Crystal & Symmetry & Theory & Formation energy [eV/atom] & experiment \\
\hline
tetragonal ZrNb9 & #83 & r2SCAN & 0.0 & - \\
trigonal Li2Ag2ScTe4 & #164 & optB86b-vdW & -0.7 & - \\
SrO2 & I4/mmm & rev-vdW-DF2 & -2.1 & formation enthalpy -633.6 kJ/mol (298 K, Kubaschewski thermochemical tables) \\
orthorhombic Ga2Te5 (digallium pentatelluride) & #58 & r2SCAN+rVV10 & -0.3 & - \\
TlBiHf2(BO3)4 & P-1 & r2SCAN & -2.6 & - \\
rhombohedral Ni2Zr3S6 & #146 & r2SCAN+rVV10 & -1.5 & - \\
triclinic YTiO3 & #2 & r2SCAN+U & -3.5 & - \\
rhombohedral NdAl3(BO3)4 (neodymium aluminum borate) & #155 & r2SCAN & -3.1 & - \\